Simulation summary

formula	space group	system	theory	result	experiment
trigonal aluminium arsenate	No. 152	(0001) plane strained biaxially by +1.5%	SevenNet-l3i5+D3(BJ) (machine-learned potential)	strain energy 1.216 meV/atom; average in-plane stress (tensile positive) 0.920 GPa	-
GaAl3AsSb3	R3m	-	GGA-PBE	volume per atom 28 A^3/atom	-
M'-yttrium tantalate	-	(001) plane strained biaxially by +1.2%	GGA-PBEsol	volume per atom 12 A^3/atom	unstrained YTaO4 (P2/c): volume = 12.25 Å³/atom (diffraction)
BaN2	C2/c	-3.6% uniaxial strain along [100], other dimensions held	r²SCAN	DOS within ~0.2 eV of E_F 0.471 states/eV per atom; strain energy 7.101 meV/atom; uniaxial tensile stress (negative in compression) -3.583 GPa	-
Sc2PI3	P4/mmm	-	r²SCAN	DOS within ~0.2 eV of E_F 0.386 states/eV per atom	-
molybdenum ditelluride	-	2D sheet	r²SCAN	DOS within ~0.2 eV of E_F 0.181 states/eV per atom	-
LiPdZn2	Fm-3m	at 5 GPa	SCAN	DOS within ~0.2 eV of E_F 0.284 states/eV per atom; average Fermi velocity 11.28 10⁵ m/s	-
Sc2AlN3	Immm	-1.5% biaxial strain in the (001) plane	GGA-PBEsol	volume per atom 10 A^3/atom	-